Computed values

Calculations on Cs₂S (cesium sulfide) (Fm3̄m) with revM11 yield a calculated band gap of 6.06 eV. Calculations on Pt₄AgTiCu₄ intermetallic (Pmmm) (under 5 GPa pressure) with r²SCAN yield a DOS near E_F (about ±0.2 eV) of 0.472 states/eV per atom. With PBEsol, we obtain for C15 NbCo₂ (biaxial ε_∥ = +2%, (001) plane) (remark: without LO-TO splitting) a highest Γ-point phonon frequency of 352 cm-1. With HSE06, we obtain for Be₂Zn₃Se₃TeS (Cm) a V/N of 21.0 A^3/atom. Calculations on CaAg₂S₂ (calcium silver sulfide) (P3̄m1) with LDA (VWN) yield a calculated band gap of 0.69 eV. Calculations on BaMgAsF (P4/nmm) with N12-SX yield a calculated band gap of 2.00 eV. Calculations on Na₂SnGeCl₆ (R3) with PBEsol0 yield a calculated direct band gap of 5.367 eV. With r²SCAN, we obtain for rock-salt NbC (+1.5% strain applied along the [111] axis) a V/N of 11.3 A^3/atom. Measurements on unstrained NbC (Fm-3m) find a volume of 11.16 Å³/atom (diffraction). Calculations on SnNb₂O₆ (tin niobium oxide) (C2/c) (-2.4% strain applied along the [100] axis) with SevenNet-0 (machine-learned potential) yield an elastic strain energy of 2.508 meV/atom and a tension-positive uniaxial stress of -2.481 GPa. With PBEsol, we obtain for CuAuSn intermetallic (I4mm) (remark: without LO-TO splitting) a highest Γ-point phonon frequency of 183 cm-1. Calculations on Mn₃Ni intermetallic (Pm3̄m) with PBEsol (remark: doubtful) yield a V/N of 10.3 A^3/atom. With rVV10, we obtain for VS2IBr (P-1) (on the lattice of NbS2IBr) a wavenumber of the lowest-lying optical phonon at the Brillouin zone centre (negative if imaginary) of 55.33 cm-1. With r²SCAN, we obtain for Ba₃In₂O₅Se (P4/mmm) (remark: without LO-TO splitting) a highest Γ-point phonon frequency of 692 cm-1. With LDA, we obtain for rock-salt ScSe (Fm-3m) a V/N of 19.0 A^3/atom. In experiments on it, the volume is 20.09 Å³/atom (diffraction). Calculations on LaRhAs (lanthanum rhodium arsenide) (I4₁md) with PET-OMat-S (machine-learned potential) (remark: without LO-TO splitting) yield a highest Γ-point phonon frequency of 233 cm-1. With r²SCAN, we obtain for AlInGa2S4Se2 (P1) (+2.4% uniaxial strain along [010]) an elastic strain energy of 1.931 meV/atom and a tension-positive uniaxial stress of 1.053 GPa. With r²SCAN, we obtain for Na₂YScS₄ (sodium yttrium scandium sulfide) (P3̄m1) a κ_l,avg (300 K) of 4.402 W/m·K, a lattice thermal conductivity κ_⊥ (normal to c) at 300 K of 5.710 W/m·K, a κ_L along the c axis at 300 K of 1.785 W/m·K and an orientation-averaged phonon thermal conductivity at 300 K for isotopically pure material of 4.416 W/m·K. With B3PW91, we obtain for PbSiN₂ (I4̄2d) a V/N of 13.6 A^3/atom. Calculations on Cd4SSeTe2 (R3m) (+0.5% biaxial strain in the (0001) plane) with Stillinger-Weber (force field) yield an elastic strain energy of 0.450 meV/atom and an average in-plane stress (tensile positive) of 0.475 GPa. Calculations on AgSnGaF₆ (silver tin gallium fluoride) (P312) (under 20 GPa pressure) with r²SCAN yield a calculated direct band gap of 2.310 eV. With DD-r²SCANH, we obtain for K₄SeTe (P4/mmm) a calculated band gap of 3.85 eV. With r²SCAN, we obtain for NbIr7 (Fm-3m) (on the lattice of ZrIr7) an electron-phonon mass enhancement parameter λ of 0.577 and a 300 K electron mean free path of 5.820 nm. Calculations on InGaSb₂P₄ (Amm2) with r²SCAN yield a DOS near E_F (about ±0.4 eV) of 0.252 states/eV per atom and a highest zone-center phonon frequency of the computed cell of 288.5 cm-1. Calculations on Al₅P₂As₃ (Cm) (under 6 GPa pressure) with r²SCAN yield a wavenumber of the lowest-lying optical phonon at the Brillouin zone centre (negative if imaginary) of 88.13 cm-1. With MACE-MPA-0 (machine-learned potential), we obtain for Zr3N (R-3c) an elastic modulus C44 of 60.04 GPa, a Poisson's ratio (Voigt–Reuss–Hill average) of 0.319, a polycrystalline longitudinal sound velocity of 5.646 km/s, an aggregate shear-wave velocity V_S of 2.913 km/s and an elastic Debye temperature θ_D of 369.1 K. Calculations on Ba₂LaVO₆ (barium lanthanum vanadium oxide) (Fm3̄m) with r²SCAN yield a V/N of 15.2 A^3/atom. With PET-OMAD-S (machine-learned potential), we obtain for La₄Ag₃Zn intermetallic (P4/mmm) a Hill shear modulus of 11.35 GPa, a Young's modulus E in the Hill approximation of 31.72 GPa, an elastic modulus C11 of 64.49 GPa, an elastic modulus C12 of 56.24 GPa, an elastic modulus C13 of 48.30 GPa and an elastic modulus C33 of 49.48 GPa. Calculations on Pb₂SnSe₂Te (P3̄m1) (biaxial ε_∥ = +3%, (101̄0) plane) with TM yield an elastic strain energy of 11.32 meV/atom and an average in-plane stress (tensile positive) of 1.959 GPa. With SevenNet-0 (machine-learned potential), we obtain for BiSbO3 (Pna21) (-3% uniaxial strain along [100]) an elastic strain energy of 2.503 meV/atom and a tension-positive uniaxial stress of -1.513 GPa. With HSE12s, we obtain for Si-III a V/N of 18.0 A^3/atom. Measurements on Si (Ia-3) find a volume of 18.26 Å³/atom (diffraction). With PBEsol, we obtain for Sc2RuCo (Fm-3m) (remark: without LO-TO splitting) a highest Γ-point phonon frequency of 272 cm-1. With PET-OMat-S (machine-learned potential), we obtain for SrPdIrGe₂ (strontium palladium iridium germanide) (I4̄m2) an E_f of -0.64 eV/atom.